r²SCAN predicts that AgCrS2 (R3m) (+2% uniaxial strain along [0001]) has an average transverse strain of -0.648 %.

PBE+D3(BJ) predicts that WNbS3Te (P-6m2) has a density of 7.175 g cm⁻³, a mean distance to the closest neighbouring atom of 2.528 Å, a unit-cell parameter a of 3.247 Å, a cell parameter along the c axis of 25.37 Å and a mean bond length between the Nb site and its 6 nearest neighbours of 2.628 Å.

rev-vdW-DF2 predicts that Sn4Si3C (Pm) has a computed E_gap of 0.00 eV.

GGA-PBEsol predicts that BiSb3SeTe5 (Imm2) has a formation energy of -0.02 eV/atom.

PET-OMat-S (machine-learned potential) predicts that Al3PNSb (P3m1) has a C44 of 29.57 GPa, a VRH Poisson's ratio of 0.344, a polycrystalline longitudinal elastic wave velocity vl of 5.464 km s⁻¹, a polycrystalline shear wave velocity of 2.664 km s⁻¹ and an elastic Debye temperature θD of 331.7 K.

LDA predicts that Sr3ZrSn2O9 (P-3m1) has a computed E_gap of 2.52 eV.

MACE-MPA-0 (machine-learned potential) gives a free-standing 2D crystal of Bi2ScIn3Sb2Te12 (-1.5% equibiaxial in-plane strain) an energy difference ΔE with respect to the unstrained lattice of 3.148 meV atom⁻¹ and an average in-plane stress σ2D (+ tensile, − compressive) of -1.080 N/m.

r²SCAN predicts that MgCd2Zn3O6 (Cm) (P = 15 GPa) has a volume per atom of 12.0 Å³/atom.

GGA-PBE gives Hf3Zr2N5 (R-3m) (+1% biaxial strain in the (0001) plane) a volume per atom of 12.0 Å³/atom.

LDA gives BN (P-6m2) a formation energy of 0.93 eV/atom. Measurements on BN (hexagonal, P63/mmc) find a formation enthalpy of -252.5 kJ/mol (298 K).

GGA-PBE predicts that AgCu2Sn (R3m) (remark: doubtful: it includes the strain energy of another functional's geometry) has a formation energy of 0.10 eV/atom.

GGA-PBEsol predicts that HfNbN2 (P-3m1) (at the lattice parameters of HfZrN2) (remark: doubtful) has an average DOS within approximately ±0.2 eV of the Fermi level of 0.234 states/eV per atom.

LDA gives ScGa2AlO6 (Cm) (+4.5% biaxial strain in the (001) plane) a mean biaxial stress (tension positive) of 14.19 GPa.

GGA-PBEsol predicts that Al3PAs2 (Imm2) has a unit-cell parameter a of 3.966 Å, a unit-cell parameter b of 11.90 Å, a cell parameter along the c axis of 5.609 Å, a density of 3.284 g cm⁻³ and a mean distance to the closest neighbouring atom of 2.401 Å.

GGA-PBEsol predicts that WMoAsP (Pmm2) has an average DOS within approximately ±0.4 eV of the Fermi level of 0.475 states/eV per atom.

GGA-PBE predicts that SnGe7Si2 (R3m) (-1% biaxial strain in the (0001) plane) has an average DOS within approximately ±0.2 eV of the Fermi level of 0.062 states/eV per atom, an energy difference ΔE with respect to the unstrained lattice of 2.385 meV atom⁻¹ and a mean biaxial stress (tension positive) of -1.444 GPa.

PW91 predicts that Ti2NbMoN4 (P3m1) (uniaxial strain ε = +1% along [1-100]) has an average DOS within approximately ±0.2 eV of the Fermi level of 0.655 states/eV per atom.

GGA-PBEsol gives Sr2Cu3O5 (Immm) ((100) biaxial strain, ε∥ = -3%, ε⊥ = 0) a mean distance to the closest neighbouring atom of 2.021 Å, a minimum first-shell distance around Sr of 2.552 Å and a maximum distance from Sr to its first-shell neighbors of 2.643 Å.

PBE+D4 predicts that Ga3As2Sb (I-4m2) has a volume per atom of 24.8 Å³/atom.

LDA gives MgZnO2 (Cm) (P = 12 GPa) an effective mass of electrons of 0.28 m0.

LDA gives Mg3Al4 (C2/m) (remark: without LO-TO splitting) a highest-frequency Γ mode without LO–TO splitting of 295 cm^-1.

GGA-PBE gives Fe3Co2Ni (Cmmm) (at the lattice parameters of Fe3Co2Pd) a computed E_gap of 0.00 eV.

rev-vdW-DF2 gives MoO3-II (uniaxial strain ε = +1% along [010]) a unit-cell parameter a of 3.893 Å, a unit-cell parameter b of 3.740 Å, a cell parameter along the c axis of 7.213 Å, a density of 4.682 g cm⁻³, a mean distance to the closest neighbouring atom of 1.773 Å and a minimum first-shell distance around Mo of 1.684 Å. In experiments on MoO3 (P21/m), a = 3.954, b = 3.687, c = 7.095 Å (on the paper's own axes). In experiments on unstrained MoO3 (molybdite, orthorhombic, Pnma), the density is 4.692 g/cm³ (294 K).

WC gives a free-standing 2D crystal of BiSbSe3 (remark: doubtful) an IP of 5.91 eV.